[GGA-PBE] CeAgCuGe2 [I-4m2], -0.5% biaxial strain in the (001) plane (remark: doubtful): density of states within about 0.2 eV of the Fermi energy = 1.526 states/eV per atom, spin polarization ratio near the Fermi energy = 78.42 %
[PET-OMat-S (machine-learned potential)] V3CrO8 [C2/m]: GH = 103.5 GPa, aggregate Young's modulus Y (VRH) = 266.1 GPa, Voigt-Reuss-Hill Poisson ratio ν_VRH = 0.286, longitudinal wave velocity of the polycrystalline aggregate = 8.778 km s⁻¹, polycrystalline transverse sound velocity = 4.808 km s⁻¹, Debye temperature derived from elastic moduli = 733.9 K
[r²SCAN] sinoite (disilicon dinitride oxide), (100) in-plane biaxial strain of +2%: calculated minimum direct band gap = 5.367 eV
[r²SCAN] molybdenum zirconium sulfide MoZrS4 [Cmmm, No. 65], at p = 3 GPa: lattice constant a = 8.430 angstrom, length of lattice vector b = 8.502 angstrom, unit cell dimension c = 3.417 angstrom, density ρ = 4.277 g/cm^3, mean distance to the closest neighbouring atom = 2.411 angstrom, min. Mo–1NN distance = 2.382 angstrom
[GGA-PBEsol] ordered Ge0.25Si0.75O2 [P3, No. 143], -0.8% uniaxial strain parallel to [0001]: reciprocal of the direction-averaged inverse hole effective mass = 1.889 m_e, E(ε) − E(0) = 0.652 meV/atom, uniaxial stress (tension positive) = -1.558 GPa
[r²SCAN+D3(BJ)] Zn2SSe [P3m1], +3% uniaxial strain along [11-20]: calculated energy band gap = 1.88 eV
[MACE-MPA-0 (machine-learned potential)] LaSbTe [P4/nmm, No. 129]: formation energy from the elements = -1.31 eV/atom
[SevenNet-0 (machine-learned potential)] CsNaNiF4 [I4mm] (remark: without LO-TO splitting): highest Γ-point phonon frequency = 392 cm^-1
[PET-OMat-S (machine-learned potential)] L12 LaTl3 [Pm-3m]: GH = 18.69 GPa, aggregate Young's modulus Y (VRH) = 49.01 GPa, elastic stiffness coefficient c11 = 60.75 GPa, elastic stiffness coefficient c12 = 34.57 GPa, elastic stiffness coefficient c44 = 23.72 GPa
[LDA] HfZrS4 [P-4m2] (remark: without LO-TO splitting): highest Γ-point phonon frequency = 380 cm^-1
[r²SCAN] W-Cu compound WCu [P4/nmm, No. 129]: density of states within about 0.2 eV of the Fermi energy = 0.494 states/eV per atom, Fermi-surface average of vF = 4.500 10⁵ m/s
[LDA] Co2B (dicobalt boride) [I4/mcm, No. 140], (001) in-plane biaxial strain of +3%: relative change in the (001) interplanar spacing = -3.050 %
[SCAN] Ti-Al compound Ti3Al5 [Pmmm, No. 47]: density of states within about 0.2 eV of the Fermi energy = 0.531 states/eV per atom
[r²SCAN] rutile titanium(IV) oxide [P4_2/mnm, No. 136], (100) in-plane biaxial strain of -3%: cell volume per atom = 10.1 Å³/atom; vs experiment: unstrained TiO2 (P42/mnm): volume 10.41 Å³/atom (diffraction)
[GFN1-xTB (tight binding)] titanium molybdenum sulfide TiMoS4 [P-6m2, No. 187] (remark: doubtful: it relaxed to a cell whose proportions differ from the given one's by over 8%): bulk modulus B = 54 GPa
[rVV10] hexagonal boron nitride, -0.75% uniaxial strain parallel to [1-100]: me* = 0.55 m_e
[r²SCAN+rVV10+SOC] SbTaC2 [R3m] (remark: doubtful: it includes the strain energy of another functional's geometry): formation energy from the elements = 0.52 eV/atom
[optB88-vdW] ordered Mg0.5Zn0.5O [P3m1, No. 156]: calculated energy band gap = 1.72 eV; vs experiment: Mg0.5Zn0.5O (alloy): band gap 4.5 eV (film)
[r²SCAN] Mg3As2 (trimagnesium diarsenide) [P-3m1, No. 164], cell parameters taken from Mg3Sb2: lowest zone-center optical phonon frequency (negative if imaginary) = -80.12 cm^-1
[MEAM (force field)] Fe-Co-Ni compound Fe3CoNi [Fmm2, No. 42], (100) in-plane biaxial strain of -2.4%: cell volume per atom = 11.5 Å³/atom
[GGA-PBE] sodium fluoride Na2F [P-3m1, No. 164]: density ρ = 1.782 g/cm^3, mean distance to the closest neighbouring atom = 2.402 angstrom, lattice constant a = 3.430 angstrom, unit cell dimension c = 5.941 angstrom, average distance from the Na site to its 3 nearest neighbors = 2.402 angstrom
[r²SCAN] SrZrO3 [P4mm]: me* = 0.61 m_e
[PBE+U] Rb2V8O17 [C2/m]: formation energy from the elements = -2.44 eV/atom
[PBE+rVV10L] Mn-Co compound MnCo [P4/mmm, No. 123]: cell volume per atom = 10.6 Å³/atom